Computed values

InTlI2 [P4/mmm, No. 123] by HSE -> calculated lowest direct band-gap energy E_dir 1.891 eV
ordered AlP0.5As0.5 [P-4m2, No. 115] by PET-MAD-S 1.6 (machine-learned potential) (remark: without LO-TO splitting) -> highest optical phonon frequency at Γ 409 1/cm
β-gallium(II) selenide, +1.6% (0001) biaxial strain by PBEsol+D3(BJ) -> volume 23.6 Å³/atom [experiment: unstrained GaSe (P63/mmc): volume = 24.24 Å³/atom (diffraction)]
HfGe2 [Cmcm], +1.5% shear strain between [010] and [001] by GGA-PBEsol -> density of electronic states g(E) within roughly 0.2 eV on either side of the Fermi level 0.259 states/eV per atom, strain-induced change in total energy 0.866 meV/atom, shear stress 1.085 GPa
Ge2Sb2S5 [Cm, No. 8] by rev-vdW-DF2 -> calculated band gap Eg 0.21 eV
TiAg [P-6m2], at 7.5 GPa by GGA-PBEsol -> density of electronic states g(E) within roughly 0.2 eV on either side of the Fermi level 1.189 states/eV per atom, average band velocity magnitude at EF 2.787 10⁵ m/s
GaCe2Sb4As [I4mm, No. 107], -1.2% (001) biaxial strain by PET-OMat-S (machine-learned potential) -> strain-induced change in total energy 2.769 meV/atom, average in-plane normal stress (+ tensile, − compressive) -1.515 GPa
double perovskite barium yttrium tantalate [Fm-3m, No. 225] by HSE06@PBE -> calculated band gap Eg 5.24 eV [experiment: band gap = 4.6 eV (powder, diffuse reflectance)]
SnGeO4 [Cmmm], -1.5% biaxial strain in the (010) plane by GGA-PBE -> volume 10.9 Å³/atom
Na4BaS2Cl2 [P4/mmm] by GGA-PBEsol -> conduction-band effective mass 0.36 m₀
copper [I4/mmm, No. 139] by PBE+D3(BJ) (remark: doubtful) -> average band velocity magnitude at EF 10.90 10⁵ m/s
Cu3InO2 [R-3m, No. 166], +1.6% (0001) biaxial strain by PET-OMAD-S (machine-learned potential) -> volume 15.5 Å³/atom
ordered Si2.5Ge0.5Sb4 [Pm, No. 6] by PET-OMAD-S (machine-learned potential) -> lowest zone-center optical phonon frequency (negative if imaginary) -30.24 1/cm
MoWTa2Se8 [Pmm2, No. 25], +2.4% (010) biaxial strain by PBE+D3(BJ) -> a 3.432 Å, length of lattice vector b 12.50 Å, unit-cell edge length c 5.954 Å, D_calc 8.279 g/cm3, avg. NN distance rNN 2.567 Å, distance from tantalum to the closest atom in its first coordination shell 2.587 Å
WHfYbO6 [P4mm, No. 99] by GGA-PBE -> calculated band gap Eg 0.00 eV
cesium strontium chloride [Cm, No. 8], -0.75% axial strain in the [100] direction by GGA-PBEsol -> strain-induced change in total energy 0.126 meV/atom, σ_uniaxial (tensile > 0) -0.130 GPa